Simulation summary

According to GGA-PBEsol, GaAl$_{2}$As$_{2}$Sb in Pm has a polycrystalline longitudinal sound velocity of 5.056 km s⁻¹, a polycrystalline transverse sound velocity of 2.870 km s⁻¹ and a Θ$_{D}$ (elastic) of 326.4 K.
At the LDA level, scheelite-type yttrium vanadate shows a mean atomic volume of 11.3 Å^3/atom. In experiments on YVO4 (I41/amd), the volume is 13.28 Å³/atom (diffraction).
At the HSE level, KNaYScTe$_{4}$ in P2/m shows a mean atomic volume of 32.7 Å^3/atom.
According to MS2, Ga2AlN3 in I-4m2 (-1.5% biaxial strain in the (110) plane) has a calculated band-gap energy of 2.45 eV. Measurements on Ga2AlN3 (alloy, P63mc) find a band gap of 4.09 eV (film, photoluminescence peak).